Sr2ZrHfO6 (P4mm) was studied in vdW-DF-C09, where its calculated smallest direct gap equals 3.699 eV.
H3AlO3 (P212121) (-1% equibiaxial strain in (001)) was studied in DFT-LDA, where its calculated smallest direct gap equals 5.819 eV.
TiSiC2 (P3m1) (-2% equibiaxial strain in (0001)) was studied in PBE0, where its calculated smallest direct gap equals 2.191 eV.
Ba2BeO3 (Cmce) was studied in PBE0@PBE, where its calculated smallest direct gap equals 5.258 eV.
Within PBE0, wurtzite GaSb (P63mc) is found to have a calculated smallest direct gap of 1.327 eV. When GaSb (P63mc) is measured, the band gap is 0.84 eV (nanostructure, monochromated valence EELS onset).
Li4TiO4 (Cmcm) (+4.5% shear strain between [001] and [010]) was studied in DFT (PBEsol), where its calculated smallest direct gap equals 4.667 eV.
Within DFT (PBE), vacancy-ordered double perovskite Cs2PtCl6 (Fm-3m) is found to have a calculated smallest direct gap of 1.966 eV. When Cs2PtCl6 (Fm-3m) is measured, the optical gap is 2.16 eV (powder).
Within GW (G0W0 from PBE), ScInGa2O6 (R3) is found to have a calculated smallest direct gap of 4.061 eV.
Within DFT (PBE), ST12 Ge is found to have a calculated smallest direct gap of 0.291 eV.
Within GLLB-SC, CdMgTe2 (P3m1) (-1.6% biaxial strain in the (0001) plane) is found to have a calculated smallest direct gap of 2.443 eV.
h-ScN (P63/mmc) was studied in B3LYP, where its calculated smallest direct gap equals 2.709 eV. In experiments on ScN (rock-salt, Fm-3m), the smallest direct gap is 2.1 eV.
α-quartz SiO2 (-3% equibiaxial strain in (0001)) was studied in HSE06@PBE, where its calculated smallest direct gap equals 8.098 eV. When unstrained SiO2 (P42/mnm) is measured, the optical gap is 8.75 eV (single crystal, 290 K, optical absorption threshold).
Within TASK, PbSrSn2O6 (Fm-3m) is found to have a calculated smallest direct gap of 3.022 eV.
Within WC, TiO2-II (Pbcn) (-0.8% uniaxial strain parallel to [001]) is found to have a calculated smallest direct gap of 2.718 eV. When unstrained TiO2 (anatase, I41/amd) is measured, the smallest direct gap is 3.98 eV (experiment quoted from earlier work).
Within DFT (PBE), HgZnSTe (Pmm2) (remark: doubtful: the gap is so narrow that the bands may be crossed or inverted) is found to have a calculated smallest direct gap of 0.024 eV.
GaAlO3 (C2/m) (in the InAlO3 lattice) was studied in DFT (PBEsol), where its calculated smallest direct gap equals 1.966 eV. Measurements on GaAlO3 (alloy, R-3c) find a band gap of 6.45 eV (film, XPS energy-loss onset).
Within HSE06@PBE, CdCl2 (R-3m) ((0001) plane strained biaxially by +2%, remaining dimensions unchanged) is found to have a calculated smallest direct gap of 4.740 eV. Experiment gives unstrained CdCl2 (R-3m) a band gap of 6.4 eV (single crystal, near-normal-incidence reflectance).
Ba2ScTaO6 (P4/mmm) (-2.4% equibiaxial strain in (001)) was studied in r2SCAN meta-GGA, where its calculated smallest direct gap equals 1.668 eV. As measured, unstrained Ba2ScTaO6 (Fm-3m) has a band gap of 4.66 eV (powder, diffuse reflectance).
Within DFT (PBE), ordered Hf0.25Zr0.75O2 (I-42m) ((001) plane strained biaxially by +2.25%, remaining dimensions unchanged) is found to have a calculated smallest direct gap of 3.934 eV.
Sn3SeO6 (P-1) (+0.8% equibiaxial strain in (001)) was studied in rev-vdW-DF2, where its calculated smallest direct gap equals 1.801 eV.
A two-dimensional structure of PtSe2 was studied in revPBE, where its calculated smallest direct gap equals 1.481 eV.
GeTi2O6 (C222) was studied in DFT (PBE), where its calculated smallest direct gap equals 3.712 eV.
Within GLLB-SC, theta-Al2O3 (C2/m) (uniaxially strained by +1.6% along [010], zero transverse strain) is found to have a calculated smallest direct gap of 8.279 eV. In the lab, unstrained Al2O3 (α, R-3c) shows a band gap of 8.8 eV (300 K).
Within r2SCAN meta-GGA, LiBeP (P4/nmm) (+1% equibiaxial strain in (001)) is found to have a calculated smallest direct gap of 1.986 eV.